DFT results

At the r2SCAN level, ordered Zr0.5Ti0.5O2 in P2_1/c shows a calculated band gap of 2.55 eV. Experiment gives Zr0.5Ti0.5O2 (alloy, Pbcn) a band gap of 3.65 eV (diffuse reflectance at room temperature).